Simulation summary

| crystal | space group | system | method | remark | result | lab value |
|---|---|---|---|---|---|---|
| Ti2GaN | R3m | - | PBEsol | - | volume per atom 12.7 Å³ per atom | - |
| gamma′-AlNi$_{3}$ | - | +3.6% isotropic strain within the (110) plane | WC | doubtful: the smearing may have much effect on the result | spin polarisation in the vicinity of the Fermi level -37.29 %; max. atomic spin moment m$_{s}$ 0.244 μB | unstrained AlNi3 (cubic Cu3Au type (L1_2), Pm-3m): ordered moment 0.075 μB (for Ni, magnetisation) |
| NiZrHf$_{2}$ | P4/mmm | - | PBEsol | - | min. optical phonon freq. at Γ (imag. as negative) 82.11 cm⁻¹; basal-plane resistivity due to electron-phonon scattering at room temperature 34.57 micro-ohm cm; phonon contribution to the c-axis resistivity at room temperature 34.58 micro-ohm cm; mean free path l$_{e}$ of conduction electrons at room temperature 3.770 nm | - |
| MgSc2CSb | P4/mmm | - | PBEsol | - | electron-phonon resistivity at 300 K 33.4 micro-ohm cm | - |